Calculated properties

crystal  symmetry  case  theory  remark  result  measured
gadolinium orthoferrite  Pnma  -  BLYP  the highest polar mode's  zone-centre transverse optical phonon frequency 485 cm^-1  -
YGG (yttrium gallium garnet)  -  -  revTPSS  -  formation enthalpy -2.60 eV per atom  -
β-germanium disulfide  P21/c  at the r2SCAN+rVV10 geometry  HSE  it relaxed far from the starting structure  computed electronic band gap 3.47 eV  GeS2 (phase not stated): band gap = 3.4 eV
Co3O4  Fd-3m  -  RPBE  -  bulk modulus 187 GPa  bulk modulus = 190 GPa
TmZn  Pm-3m  -  RPBE  -  formation enthalpy -0.35 eV per atom  -
KTaO3  Pm-3m  -  r2SCANh  -  ω_max(Γ) with LO-TO splitting 812 cm^-1  -
tellurobismuthite (bismuth telluride)  -  -  BLYP  it relaxed far from the starting structure; without LO-TO splitting  maximum zone-center phonon frequency (no LO-TO splitting) 130 cm^-1  highest zone-centre phonon = 137.6 cm⁻¹ (4 K, Raman scattering)
Ba3InS4Cl  I4/mcm  -  rev-vdW-DF2  -  formation enthalpy -1.93 eV per atom  -
CsYCdSe3  Cmcm  at the r2SCAN+rVV10 geometry  PBE0  -  computed smallest direct band-gap energy E_g,dir 3.80 eV  optical gap = 2.54 eV (for light along the 11.1 Å axis, at an unstated temperature, by optical absorption, on a single crystal)
Cs2TeI6  Fm-3m  -  HSE06, corrected for spin-orbit coupling  -  formation enthalpy -0.88 eV per atom  -
CsHoZnTe3  Cmcm  at the r2SCAN+rVV10 geometry  B3LYP  4f levels left out  computed electronic band gap 2.50 eV  band gap = 2.12 eV (approximate value)
GdCOB  Cm  -  HSE06+D3  -  formation enthalpy -3.16 eV per atom  -